{"compound": "AlVO4", "space_group": "F-43m", "method": "HSE12s", "computed E_gap [eV]": 5.30}
{"compound": "PtAg", "space_group": "R-3m", "system": "using the PtPd cell parameters", "method": "HISS", "computed E_gap [eV]": 0.00}
{"compound": "Fr2MoAgI6", "space_group": "Fm-3m", "method": "B1WC", "computed E_gap [eV]": 1.48}
{"compound": "PbCd3S4", "space_group": "Cm", "method": "HSE06 hybrid DFT", "computed E_gap [eV]": 2.02}
{"compound": "CuZnAs", "space_group": "P6_3mc", "method": "HSE12s", "remark": "doubtful", "computed E_gap [eV]": 0.26}
{"compound": "Ca2Ta2O7", "space_group": "C2/m", "method": "DD-r2SCANH", "computed E_gap [eV]": 7.96}
{"compound": "MgCd3SeTe2S", "space_group": "Pm", "method": "r2SCAN meta-GGA", "computed E_gap [eV]": 0.83}
{"compound": "SnO", "space_group": "Pmn2_1", "system": "-2% (001) biaxial strain", "method": "HSE06 hybrid DFT", "computed E_gap [eV]": 1.95, "observed": "unstrained SnO (P4/nmm): band gap = 0.7 eV (indirect, optical absorption)"}
{"compound": "ScBi2AsSe4Te2", "space_group": "Cm", "method": "rVV10", "computed E_gap [eV]": 0.40}
{"compound": "Ta2CO", "space_group": "P4/mmm", "method": "M06-SX", "computed E_gap [eV]": 0.00}
{"compound": "Ir3In2Al", "space_group": "P4/mmm", "system": "+1.2% (001) biaxial strain", "method": "HSE06 hybrid DFT", "computed E_gap [eV]": 0.00}
{"compound": "Cu2GaScS4", "space_group": "I-42m", "method": "MVS", "computed E_gap [eV]": 1.47}
{"compound": "Ca2SnTe2Se", "space_group": "C2/m", "method": "HSE06 hybrid DFT", "computed E_gap [eV]": 1.47}
{"compound": "NaAuF2", "space_group": "R-3m", "method": "SCAN0", "computed E_gap [eV]": 3.68}
{"compound": "In", "space_group": "I4/mmm", "system": "+3% biaxial strain in the (100) plane, other dimensions held", "method": "HISS", "computed E_gap [eV]": 0.00, "observed": "unstrained In (I4/mmm): band gap = 0 eV (a metal, no gap)"}
{"compound": "AgPbSeI", "space_group": "R3m", "system": "on the lattice of NaPbSeI", "method": "HSE06 hybrid DFT", "computed E_gap [eV]": 1.99}
{"compound": "ZrTi2S2Se4", "space_group": "C2", "method": "PBEsol+DMFT", "computed E_gap [eV]": 0.00}
{"compound": "InGaAl2P4", "space_group": "P-42m", "method": "DFT (PBEsol)", "computed E_gap [eV]": 1.45}
{"compound": "Al2WO6", "space_group": "P-31m", "system": "-3.6% biaxial strain in (0001), no Poisson relaxation", "method": "MGGAC", "computed E_gap [eV]": 3.34}
{"compound": "Ta3NbAs4O4", "space_group": "P1", "method": "HSE06 hybrid DFT", "computed E_gap [eV]": 0.00}
{"compound": "Ba3Ti2Se6", "space_group": "I4/mmm", "method": "DFT (PBEsol)", "computed E_gap [eV]": 0.00}
{"compound": "Sr3Zn3BiAs2H3", "space_group": "R3", "system": "at 2.5 GPa", "method": "HSE06 hybrid DFT", "computed E_gap [eV]": 1.90}
{"compound": "HfO2", "space_group": "Pmn2_1", "system": "[100]–[010] shear strain: +3.38%", "method": "GW (G0W0 from LDA)", "computed E_gap [eV]": 5.60, "observed": "unstrained HfO2 (amorphous): band gap = 5.7 eV (electron energy loss spectroscopy)"}
{"compound": "TaIrGe", "space_group": "P-62m", "system": "on the lattice of TaNiGe", "method": "optPBE-vdW", "computed E_gap [eV]": 0.00, "observed": "unstrained TaIrGe (cubic half-Heusler (LiAlSi-type), F-43m): band gap = 1.64 eV (ceramic, 300 K, UV-vis diffuse reflectance)"}
{"compound": "KLaSSe", "space_group": "R3m", "method": "PBEsol+D3(BJ)", "computed E_gap [eV]": 2.30}
{"compound": "Mg4Sc4ZnAg", "space_group": "Cmmm", "method": "DFT-LDA", "computed E_gap [eV]": 0.00}
{"compound": "CrNiP", "space_group": "P-62m", "method": "rVV10", "computed E_gap [eV]": 0.00}
{"compound": "Au5Sn", "space_group": "R32", "method": "DFT-LDA", "computed E_gap [eV]": 0.00, "observed": "band gap = 0 eV (a metal, no gap)"}
{"compound": "YZrIr2Al", "space_group": "I-4m2", "system": "under uniaxial strain of -1.2% in the [001] direction", "method": "r2SCAN meta-GGA", "computed E_gap [eV]": 0.00}
{"compound": "K3AuO2", "space_group": "Ibam", "method": "revM11", "computed E_gap [eV]": 8.32}
{"compound": "Mg2Zn2Se3Te", "space_group": "C2", "system": "on the lattice of Cd2Zn2Se3Te", "method": "HSE06 hybrid DFT", "computed E_gap [eV]": 2.56}
{"compound": "LiFeF6", "space_group": "R-3", "method": "PBEsol0", "computed E_gap [eV]": 4.88}